DFT results

According to r2SCAN, AlCo3Fe5Nb3 [P3m1] has a formation energy from the elements of -0.09 eV/atom.

According to HSE06, orthorhombic SiS2 [Ibam] has a calculated band-gap energy of 4.02 eV.

According to r2SCAN, Ba3O7Ru2 [I4/mmm] has a calculated band-gap energy of 0.00 eV.

According to r2SCAN, Na3Nd5Se8 [R-3m] has a shear modulus μ of 31.8 GPa and a Young's modulus of elasticity of 79 GPa.

According to r2SCAN+rVV10, Br2ClY [C2/m] has a total magnetic moment per atom of 0.00 μB per atom.

At the r2SCAN+rVV10 level, ordered LiTe0.5S1.5 [P2_1/c] shows a formation energy from the elements of -0.81 eV/atom.

According to GW (G0W0@HSE06), BaF5Ga [P2_12_12_1] has a calculated band-gap energy of 11.32 eV.

At the r2SCAN level, lithium scandium oxide [P4/nmm] shows a ρ of 3.36 g/cm^3 and a cohesive energy per atom of 5.86 eV/atom.

According to r2SCAN, the (210) face of CaMgNi4 [F-43m] has a surface energy per unit area of 1.58 J m-2.

According to PBEsol, the (001) face of Cr2Ga6Zr3 [Pmmn] has a work function φ of 4.19 eV.

According to the RPA on formation and cohesion (on r2SCAN's orbitals), S3Sc4Tl [P6_3/mmc] has a RPA cohesive energy of 4.89 eV/atom and an E_f (RPA) of -1.62 eV/atom.

At the HSE06 level, Ba2AgInP2F2 [P-4m2] shows a calculated band-gap energy of 1.02 eV.

At the PBEsol level, MoNTa [P4/nmm] shows a volume per atom of 12.1 Å3/atom. As measured, it has a volume of 12.34 Å³/atom (diffraction).

According to r2SCAN, the (001) face of O2ZnZr4 [Cmcm] has a work function φ of 3.13 eV.

At the G0W0 with the Wannier-Mott model (from r2SCAN) level, K2ZnTe2 [P-4m2] (remark: with the binding by the Wannier-Mott model) shows a calculated G0W0+BSE optical gap of 2.01 eV and a lowest direct exciton energy (G0W0+BSE) of 2.01 eV. In experiments on K2ZnTe2 (Ibam), the band gap is 3.0 eV (powder, optical).

At the r2SCAN+rVV10 level, Zn8Te7S [F-43m] shows a total magnetic moment per atom of 0.00 μB per atom.

According to r2SCAN, the (010) face of Co2Ga3La3 [Cmcm] has a work function φ of 2.41 eV.

According to r2SCAN, the (113) face of Al8Hf2Ni [P4/mmm] (nonmagnetic calculation) has a surface energy per unit area of 1.22 J m-2.

At the r2SCAN level, the (10-10) face of Nb3O [R-3c] shows a work function φ of 3.55 eV.

At the r2SCAN level, CaPd3 [Pm-3m] shows a ρ of 8.73 g/cm^3, an E_hull (compound itself excluded from the hull) of 47 meV/atom, a cohesive energy per atom of 4.12 eV/atom and a density of states at the Fermi energy of 0.73 per eV per atom.

According to r2SCAN, Al5Ti2Zr [I4/mmm] has a formation energy from the elements of -0.51 eV/atom.

According to r2SCAN, MnFe7 [I4/mmm] has a total magnetic moment per atom of 2.79 μB per atom.

At the r2SCAN level, Fe3Si2V [C2/m] shows a ρ of 7.05 g/cm^3, an E_hull (compound itself excluded from the hull) of 11 meV/atom, a cohesive energy per atom of 5.00 eV/atom and a density of states at the Fermi energy of 0.12 per eV per atom.

According to r2SCAN, Ga4HfV2 [I4/mmm] has a ρ of 8.65 g/cm^3, an E_hull (compound itself excluded from the hull) of -44 meV/atom, a cohesive energy per atom of 4.31 eV/atom and a density of states at the Fermi energy of 0.17 per eV per atom.

At the r2SCAN+rVV10 level, BiPd2Te3 [P-3m1] shows a total magnetic moment per atom of 0.00 μB per atom.

At the AFQMC on cohesion (against r2SCAN) level, antifluorite potassium monoxide [Fm-3m] shows a ΔE_coh (AFQMC − DFT) of -0.02 eV/atom.

At the r2SCAN level, Mg6Ge2Si [Immm] shows a ΔE for loss of Mg(s) of 0.31 eV per Mg atom and a first-step mass loss due to Mg release of 15.2 %.

At the HSE06 level, Br3Cs2Li [Cmcm] shows a calculated smallest direct gap of 5.68 eV and a calculated electronic band gap Eg with SOC included of 5.53 eV.

At the r2SCAN level, Ni3Sn-type InTi3 shows a B0 of 116 GPa.

At the r2SCAN level, the (111) face of tetragonal tungsten bronze Ba3Nb5O15 shows a surface energy per unit area of 1.06 J m-2.

According to r2SCAN, the (001) surface of Mn3P [I-4] has a surface energy per unit area of 1.49 J m-2.

According to r2SCAN, Ag2BGaSe4 [I-4] has a ρ of 5.78 g/cm^3, an E_hull (compound itself excluded from the hull) of 29 meV/atom and a cohesive energy per atom of 3.44 eV/atom.